zinc-blende ZnSe (F-43m, no. 216) by PBE0 -> calculated VBM–CBM gap 2.74 eV; vs experiment: band gap 2.58 eV (298 K, direct)
AgAu (Pmmn, no. 59) by PBE+D3(BJ) -> calculated VBM–CBM gap 0.00 eV
Ge<sub>2</sub>SeTe (P2<sub>1</sub>/m, no. 11), nanosheet, 1 ML by HSE06@PBE -> calculated VBM–CBM gap 0.90 eV
In<sub>2</sub>Pt<sub>3</sub>(0001) (P6<sub>3</sub>/mmc, no. 194), t<sub>film</sub> = 13.7 Å by r2SCAN meta-GGA -> calculated VBM–CBM gap 0.00 eV; vs experiment: bulk In2Pt3 (P63/mmc): band gap 0 eV (a metal, no gap)